Volume: calculated and measured

Ba3BP3O12 (Ibca). In the lab it is 14.70 Å³/atom (diffraction) and 14.84 Å³/atom (diffraction). Calculations give 15.01 Å³/atom with PBE0 and 14.92 Å³/atom with r2SCAN.

LiMo2O5(AsO4) (Pmmn). Measurements give 14.20 Å³/atom (298 K, diffraction). Calculations give 14.17 Å³/atom with r2SCAN and 14.05 Å³/atom with r²SCANh.

monoclinic brownmillerite Ca2Co2O5 (P2/c). Experiment gives 11.94 Å³/atom (240 K, diffraction). Calculations give 12.12 Å³/atom with r²SCAN+U.

C4H12CoN2O6S2 (P21/c). In the lab it is 9.17 Å³/atom (293 K, diffraction). Calculations give 8.72 Å³/atom with r²SCAN+rVV10.

V(C4O4)(OH)·3H2O (P-1). In the lab it is 9.94 Å³/atom (diffraction). Calculations give 9.42 Å³/atom with r²SCAN+U+rVV10.

SiO2 (C222). Measurements give 17.31 Å³/atom (diffraction). Calculations give 17.45 Å³/atom with r2SCAN.

Ti6O (P-31c). In the lab it is 15.49 Å³/atom (diffraction). Calculations give 14.79 Å³/atom with PBEsol, 15.22 Å³/atom with r2SCAN and 15.36 Å³/atom with PBE.

C7H6N2 (P21). Experiment gives 9.55 Å³/atom (110 K, diffraction). Calculations give 9.16 Å³/atom with r²SCAN+rVV10, 9.541 Å³/atom with HSE06+D3 and 9.306 Å³/atom with rVV10.